When InBiS3 in Cm is calculated with HSE06+D3(BJ), the calculated VBM–CBM gap is 1.68 eV. As measured, InBiS3 (Pnma) has a band gap of 1.3 eV (film, 500 nm, optical absorption).
We ran HSE12s on ordered HfBr2.5I0.5 in Amm2 and found that its calculated VBM–CBM gap is 0.58 eV.
When Bi2SrS6 in P-31m is calculated with rVV10 (remark: doubtful: the gap is so narrow that the bands may be crossed or inverted), the calculated VBM–CBM gap is 0.04 eV.
When ZrTiI4 in Cm is calculated with HSE06+D3, the calculated VBM–CBM gap is 0.47 eV.
We ran r2SCAN on spinel Ga2MgO4 in Fd-3m and found that its calculated VBM–CBM gap is 4.05 eV.
We ran HSEsol on HfCu2Rb2Te4 (110) in C2/m (11.9 Å film) and found that its calculated VBM–CBM gap is 1.22 eV.
When ZnPtSr (11-20) in P-6m2 (4.3 Å film) is calculated with HSE06, the calculated VBM–CBM gap is 0.00 eV.
When ordered RuGe0.2Si0.8 (110) in P4/mmm (8.3 Å film) is calculated with HSE06, the calculated VBM–CBM gap is 0.00 eV.